Computed values

Within vdW-DF2, cubic NiCu<sub>2</sub> (No. 225) is found to have a formation energy from the elements of 0.39 eV atom⁻¹.
Within r2SCAN meta-GGA, monoclinic SnSi<sub>4</sub>Ge<sub>11</sub> (No. 6) is found to have a formation energy from the elements of 0.04 eV atom⁻¹.
Within PBE+D3(BJ), Mo2ReS8Ti (Pmm2) is found to have a formation energy from the elements of -0.93 eV atom⁻¹.
Within SevenNet-0 (machine-learned potential), rhombohedral BiGaO<sub>3</sub> (No. 167) is found to have a formation energy from the elements of -1.49 eV atom⁻¹.
Within SCAN, Heusler LiAg<sub>2</sub>Sn (No. 225) is found to have a formation energy from the elements of -0.24 eV atom⁻¹.
Within PET-OMat-S (machine-learned potential), Mn3Co4 (R-3m) is found to have a formation energy from the elements of 0.07 eV atom⁻¹.
β-InSe (P63/mmc) was studied in SevenNet-0+D3(BJ) (machine-learned potential), where its formation energy from the elements equals -0.50 eV atom⁻¹. When InSe (R3m) is measured, the formation enthalpy is -118 kJ/mol, or -0.611 eV per atom (at 298 K).
Within DFT-LDA, tetragonal Cd<sub>6</sub>STe<sub>5</sub> (No. 115) (remark: doubtful: it includes the strain energy of another functional's geometry) is found to have a formation energy from the elements of -0.39 eV atom⁻¹.
Within MACE-MPA-0 (machine-learned potential), Ga3AlN2Sb2 (Cmm2) (remark: doubtful: it relaxed to a cell whose proportions differ from the given one's by over 8%) is found to have a formation energy from the elements of -0.14 eV atom⁻¹.
Ti2PtPdSi4 (Pm) was studied in PET-MAD-S 1.6 (machine-learned potential), where its formation energy from the elements equals -0.48 eV atom⁻¹.
Within DFT-LDA, hexagonal TiGeO<sub>4</sub> (No. 186) (remark: doubtful: it includes the strain energy of another functional's geometry) is found to have a formation energy from the elements of -2.47 eV atom⁻¹.
Within r2SCAN+rVV10, orthorhombic Cr<sub>2</sub>PBr<sub>2</sub>I (No. 25) (ferromagnetic order) is found to have a formation energy from the elements of -0.67 eV atom⁻¹.
Within DFT (PBEsol), monoclinic Na<sub>2</sub>MnFeF<sub>6</sub> (No. 12) (remark: not the ground state; doubtful: it includes the strain energy of another functional's geometry) is found to have a formation energy from the elements of -2.43 eV atom⁻¹.
Within PET-OMat-S (machine-learned potential), AgAu5AlSn (R3m) is found to have a formation energy from the elements of -0.10 eV atom⁻¹.
HfMoN2 (P-6m2) was studied in r2SCAN meta-GGA (remark: doubtful), where its formation energy from the elements equals -1.10 eV atom⁻¹.
trigonal Li<sub>3</sub>LaPSb (No. 156) was studied in DFT (PBE), where its formation energy from the elements equals -0.93 eV atom⁻¹.
Within DFT-LDA, hexagonal AlGaN<sub>2</sub> (No. 187) is found to have a formation energy from the elements of -0.76 eV atom⁻¹.
orthorhombic ZrSiS<sub>4</sub> (No. 65) was studied in PW91, where its formation energy from the elements equals -0.86 eV atom⁻¹.
Within DFT (PBE), monoclinic VMoTe<sub>4</sub> (No. 10) (remark: doubtful: it includes the strain energy of another functional's geometry) is found to have a formation energy from the elements of -0.18 eV atom⁻¹.
monoclinic ZnTeCl (No. 11) was studied in PBE+D3(BJ) (remark: doubtful: it relaxed to a cell whose proportions differ from the given one's by over 8%), where its formation energy from the elements equals -0.61 eV atom⁻¹.
Within r2SCAN meta-GGA, RbInTe2 (I4/mcm) is found to have a formation energy from the elements of -0.91 eV atom⁻¹.
Within DFT-LDA, trigonal TaMoSSe<sub>3</sub> (No. 156) (remark: doubtful: it includes the strain energy of another functional's geometry) is found to have a formation energy from the elements of -0.88 eV atom⁻¹.
rhombohedral TiSi<sub>4</sub>C<sub>5</sub> (No. 160) was studied in PET-MAD-S 1.6 (machine-learned potential), where its formation energy from the elements equals -0.29 eV atom⁻¹.
anatase TiO<sub>2</sub> (No. 141) was studied in DFT (PBE), where its formation energy from the elements equals -3.03 eV atom⁻¹. Experiment gives it a formation enthalpy of -939.7 kJ/mol (anatase, 298 K).
orthorhombic LaZrCoAu (No. 38) was studied in AM05 (remark: doubtful: it includes the strain energy of another functional's geometry), where its formation energy from the elements equals -0.28 eV atom⁻¹.
Y2OTe2 (P-6m2) was studied in r2SCAN meta-GGA, where its formation energy from the elements equals -2.15 eV atom⁻¹.
Within optB88-vdW, tetragonal BaHfS<sub>3</sub> (No. 99) (remark: doubtful: it includes the strain energy of another functional's geometry) is found to have a formation energy from the elements of -2.11 eV atom⁻¹.
SrRuSe3 (Imma) was studied in MACE-MPA-0 (machine-learned potential), where its formation energy from the elements equals -0.73 eV atom⁻¹.
Within r2SCAN meta-GGA, tetragonal InAgTi<sub>2</sub>O<sub>6</sub> (No. 121) is found to have a formation energy from the elements of -2.37 eV atom⁻¹.
rhombohedral AgAl<sub>7</sub> (No. 166) was studied in PET-OMat-S (machine-learned potential), where its formation energy from the elements equals -0.01 eV atom⁻¹.
Within WC, hexagonal BaInBi (No. 194) is found to have a formation energy from the elements of -0.59 eV atom⁻¹.
Within DFT (PBEsol), SnGe4C (P3m1) is found to have a formation energy from the elements of 0.53 eV atom⁻¹.